When a two-dimensional structure of MoS4W (at the lattice parameters of WMoSe4) is calculated with PBE, the mean NN distance is 2.443 Å, the geometric thickness (center to center of the outermost atoms) is 3.052 Å and the average S-site bond length (3 nearest neighbors) is 2.449 Å.

We ran PBE on hexagonal C2SiW (P6_3mc, hexagonal) (at the lattice parameters of TiSiC2) and found that its mean NN distance is 1.936 Å and its average W-site bond length (4 nearest neighbors) is 2.044 Å.

We ran LDA on trigonal HfPd2Se2Te4 (P3m1, trigonal) (under biaxial strain of +0.8% in the (0001) plane) and found that its D(E) averaged from about 0.2 eV below to about 0.2 eV above E_F is 0.480 states/eV per atom.

When rhombohedral B5N4P (R3m, rhombohedral) is calculated with PBE, the ΔE_f is -0.71 eV/atom.

When α-quartz GeO2 (P3121) (+1.5% uniaxial strain along [11-20]) is calculated with PBE, the strain energy per atom is 0.449 meV/atom and the uniaxial stress (tension positive) is 0.745 GPa.

We ran PET-OMat-S (machine-learned potential) on Ga-II (I-43d, cubic) (+1.6% [111] uniaxial strain) and found that its strain energy per atom is -2.041 meV/atom and its uniaxial stress (tension positive) is -0.772 GPa.

We ran r²SCAN on trigonal Ge3Ni4Pt3Si (P3m1, trigonal) (under biaxial strain of -0.8% in the (0001) plane) and found that its mean atomic volume is 14.2 A^3/atom.

When Li4Au3Cu3Ge2 (Cm) (+3.6% biaxial strain in the (010) plane) is calculated with PET-MAD-S 1.6 (machine-learned potential), the strain energy per atom is 16.60 meV/atom and the average in-plane stress (tensile positive) is 4.367 GPa.

Experiment gives unstrained ZrO2 (P21/c) a volume of 11.74 Å³/atom (diffraction). We ran rigid-ion Morse (force field) on rutile-type ZrO2 (P42/mnm) (+3.6% biaxial strain in the (001) plane) and found that its mean atomic volume is 13.4 A^3/atom.

When trigonal GeSbScSe5Sn (P3m1, trigonal) (+2% biaxial (0001) strain at constant perpendicular cell length) is calculated with rVV10, the calculated E_g^dir is 0.685 eV.

We ran PBE+D3(BJ) on rhombohedral S2Se4Sn3 (R3, rhombohedral) (at p = 2 GPa) and found that its lattice parameter along the a axis is 6.503 Å, its c-axis lattice parameter is 17.15 Å, its theoretical density is 5.838 g/cm³, its mean NN distance is 2.641 Å, its minimum first-shell coordination distance d_min of S is 2.597 Å and its distance from sulfur to the furthest atom in its first coordination sphere is 2.602 Å.

When unstrained O3SrTi (Pm-3m) is measured, the volume is 11.85 Å³/atom (diffraction). When cubic O3SrTi (Pm-3m, cubic) (under biaxial strain of -1.2% in the (110) plane) is calculated with PBE, the mean atomic volume is 12.0 A^3/atom.